Calculated properties

Crystal & Symmetry & Case & experimental value & Theory & Remark & Result \\
\hline
HfZrN2 & P-3m1 & neutral N interstitial, 32-atom cell, from the pure elements & - & PBEsol & - & energy of formation 2.9 eV \\
trigonal AlGaNP & P3m1 & - & - & r2SCAN+D3(BJ)-ATM & - & mean atomic volume 15 Å^3/atom \\
trigonal Si$_2$CGe & P3m1 & N at the C position (N$_\text{C}$) (site 1 of 2), 1 of 8 replaced & - & LAK & doubtful & density of electronic states g(E) within roughly 0.4 eV on either side of the Fermi level 0.142 states/eV per atom \\
orthorhombic PtSi & Pnma & neutral Pt vacancy, 32-atom cell & - & PBEsol & - & density of electronic states g(E) within roughly 0.4 eV on either side of the Fermi level 0.246 states/eV per atom \\
Pd & - & (110) surface plane, 21.9 Å thick & Pd (fcc, Fm-3m): mean surface energy 2.1 J/m² & LDA & doubtful: it includes the strain energy of another functional's geometry & surface energy γ 2.3 J/m² \\
cubic cesium potassium tin chloride CsKSnCl$_6$ & F-43m & - & - & MACE-MPA-0 (machine-learned potential) & - & G$_{Hill}$ 4.73 GPa; E$_{Hill}$ 11.73 GPa; C$_{11}$ 12.83 GPa; C$_{12}$ 4.82 GPa; C$_{44}$ 5.29 GPa; Poisson's ratio (Voigt–Reuss–Hill average) 0.239 \\
ScNiSi & Pnma & - & volume 14.81 Å³/atom (diffraction) & PBE & - & mean atomic volume 15 Å^3/atom \\
trigonal ordered Ta$_{0.25}$Nb$_{0.75}$NBr & P3m1 & - & - & SCAN & - & density of electronic states g(E) within roughly 0.4 eV on either side of the Fermi level 0.436 states/eV per atom \\
Li2Pt3B & P4332 & (001) surface, 8.4 Å film & - & PET-OMAD-S (machine-learned potential) & - & surface energy γ 1.7 J/m² \\
CdSiAs$_2$ & - & (11-20) surface slab, thickness: approx. 8 Å, indexing: ordered cell & - & PBE+D3(BJ) & - & ionization potential 4.9 eV \\
WGeSi & I4mm & (100) surface, 11.4 Å film & - & PBEsol & - & computed bandgap energy 0.0 eV \\
monoclinic KNaGeAs$_2$ & C2 & - & - & PBE & - & mean atomic volume 29 Å^3/atom \\
trigonal indium gallium aluminum antimonide InGa$_3$Al$_2$Sb$_6$ & P3m1 & neutral Sb vacancy defect (Vac$_\text{Sb}$) (next to 1 Al and 3 Ga), 36-atom supercell, referenced to the pure elements & - & PBEsol & doubtful & energy of formation 2.6 eV \\
monoclinic hafnium tin sulfide HfSnS$_4$ & C2/m & Al at the Sn position (Al$_\text{Sn}$), 16.7% Al doping & - & PBE+D3(BJ) & doubtful & density of electronic states g(E) within roughly 0.4 eV on either side of the Fermi level 0.162 states/eV per atom \\
trigonal ordered CuIn$_{0.5}$Al$_{0.5}$O$_2$ & P-3m1 & - & - & PBEsol & - & mean atomic volume 12 Å^3/atom \\
Hf2V2S3Se5 & - & sheet & - & PBEsol & - & cell parameter a 3.446 Å; lattice parameter b 11.97 Å; mean nearest-neighbour distance 2.470 Å; thickness d from the bottommost to the topmost atom 3.312 Å; average bond length from Hf to its 6 closest atoms 2.557 Å \\
LaAuSn & P63mc & Li substituting for Au, under +1.2% of biaxial strain in the (0001) plane, 16.7% Li & - & PBEsol & - & cell parameter a 4.810 Å; c-axis lattice parameter 7.629 Å; average bond length at the dopant site (7 nearest neighbors) 3.046 Å; relative variation of the volume per atom -0.045 % \\
Pb3Bi2Sb4Te12 & - & sheet & - & PW91 & - & ionization potential 5.2 eV \\
rhombohedral Ge$_2$SnN$_4$ & R3m & - & - & PBE & - & mean atomic volume 11 Å^3/atom \\
tetragonal GeSi$_2$ & I-4m2 & (100) surface plane, slab thickness 7.9 Å, H-passivated & - & PBE & - & computed E$_g$ (direct) 1.210 eV \\
rhombohedral ordered In$_{0.4}$Ga$_{0.2}$Al$_{0.4}$N & R3m & neutral Al-on-In antisite defect (Al$_\text{In}$) (site 1 of 2), 30-atom supercell, referenced to the pure elements & - & PBE & doubtful: it includes the strain energy of another functional's geometry & energy of formation -3.6 eV \\
HfTiN2 & P-3m1 & C substituting for N, 25% C & - & r²SCAN & - & cell parameter a 3.115 Å; c-axis lattice parameter 5.356 Å; average bond length at the dopant site (6 nearest neighbors) 2.239 Å; relative variation of the volume per atom 2.456 % \\
Pb & - & (001) surface slab, thickness ≈ 7 Å & - & PBEsol & - & vacuum work function 3.8 eV \\
rhombohedral cadmium tin phosphide CdSnP$_2$ & R3m & Sb at the Sn position (Sb$_\text{Sn}$), 1 of 7 replaced & - & PBE & - & cell parameter a 4.252 Å; c-axis lattice parameter 20.45 Å; average bond length at the dopant site (4 nearest neighbors) 2.668 Å; relative variation of the volume per atom 0.662 % \\